When hafnium germanate (HfGeO₄) in I4₁/amd, no. 141 is calculated with PBEsol, the volume is 11.6 Å³ per atom. In the lab, HfGeO4 (I41/a) shows a volume of 10.34 Å³/atom (diffraction).
When Ag3GeS4 in I-42m is calculated with mBEEF, the density of states within about 0.4 eV of the Fermi level is 0.545 states/eV per atom.